Computed values

SiC (R3m) / PET-MAD-S 1.6 (machine-learned potential) / volume 10.6 Å^3/atom [measured: SiC (P3m1): volume 10.34 Å³/atom (diffraction)]
1T-PtS2 (P-3m1) / LDA / volume 16.6 Å^3/atom [measured: volume 18.26 Å³/atom (diffraction)]
rhombohedral BaSc2SnO6 (R32, #155) / PET-OMat-S (machine-learned potential) / volume 14.0 Å^3/atom
tetragonal In2NAs (P-4m2, #115) / PBEsol / volume 21.1 Å^3/atom